Simulation summary

cubic Fe3W in Fm-3m, #225 by PBEsol => volume 12 Å3/atom
3R-NbS2 in R3m, #160 by r²SCAN+D3(BJ) => volume 19 Å3/atom
monoclinic Nb2Mo3 in C2/m, #12 by SevenNet-0 (machine-learned potential) => volume 17 Å3/atom
orthorhombic HfWO4 in Cmmm, #65 by PBEsol => volume 12 Å3/atom
tetragonal In2SnPb in I-42d, #122 by PBEsol => volume 28 Å3/atom
monoclinic Cd2ZnCl6 in C2/m, #12 by PBE+D3(BJ) => volume 24 Å3/atom
tetragonal La3In4Cl in I4/mcm, #140 by MACE-MPA-0 (machine-learned potential) => volume 29 Å3/atom
hexagonal ZnTe in P63mc, #186 by bond-order (force field) => volume 27 Å3/atom; vs lab value: ZnTe (F-43m): volume 28.22 Å³/atom (diffraction)
tetragonal HfZrNbN3 in I4mm, #107 by PET-OMat-S (machine-learned potential) => volume 12 Å3/atom
monoclinic PtPdNi2Si2Ge2 in Pm, #6 by PET-OMat-S (machine-learned potential) => volume 14 Å3/atom
ZrSi2-type HfSi2 by PBE => volume 16 Å3/atom; vs lab value: volume 16.23 Å³/atom (diffraction)
SiC2 in P-3m1 by MEAM (force field) => volume 8 Å3/atom
NiGe in R-3m by PBEsol => volume 13 Å3/atom; vs lab value: NiGe (Pnma): volume 13.40 Å³/atom (diffraction)
monoclinic ordered BiSbSe0.5Te2.5 in Cm, #8 by PBEsol => volume 32 Å3/atom
monoclinic HfPtS2Se2 in Pm, #6 by rev-vdW-DF2 => volume 22 Å3/atom
orthorhombic ScNbSi4 in F222, #22 by PBEsol => volume 15 Å3/atom
monoclinic ordered AlSb0.25P0.25As0.5 in Pm, #6 by PBE+D3 => volume 24 Å3/atom
luzonite AlGa3As4 in P-43m by MACE-MPA-0 (machine-learned potential) => volume 24 Å3/atom
cubic TaFe3 in Fm-3m, #225 by RPBE => volume 13 Å3/atom
Mg4H2O5 in P-3m1 by PET-OMAD-S+D3(BJ) (machine-learned potential) => volume 8 Å3/atom
hexagonal Hf2S in P63/mmc, #194 by PBE => volume 20 Å3/atom
CdHg3Br8 in Pmm2 by MACE-MPA-0+D3(BJ) (machine-learned potential) => volume 33 Å3/atom
tetragonal Nb3NiZn in I4mm, #107 by PBE => volume 16 Å3/atom
monoclinic Ti2TaPd3SiGe2 in Pm, #6 by PBEsol => volume 15 Å3/atom